SnB2O3F2 (P31m): theory against experiment

Lattice constant c. Calculations give 4.892 Å with HSE06, 4.67 Å with r2SCAN+rVV10 and 4.741 Å with rVV10. Experiment gives 4.762 Å (single crystal, single-crystal X-ray diffraction).

Lattice constant a. Calculations give 4.497 Å with r2SCAN+rVV10, 4.51 Å with HSE06 and 4.547 Å with rVV10. In the lab it is 4.507 Å (single crystal, single-crystal X-ray diffraction).

Band gap. Calculations give 5.77 eV with HSE06, 4.55 eV with vdW-DF2, 4.50 eV with PBE, 4.91 eV with EV93, 6.20 eV with TASK, 5.06 eV with mBEEF, 7.27 eV with GW (G0W0 from r2SCAN), 4.47 eV with PBEsol, 4.97 eV with SCAN+rVV10, 4.57 eV with optB86b-vdW, 7.08 eV with DD-RSH-CAM, 4.98 eV with r2SCAN, 4.45 eV with LDA and 7.14 eV with DD-RSH-CAM with spin-orbit coupling. Measurements give 5.1 eV (powder, UV-vis reflectance).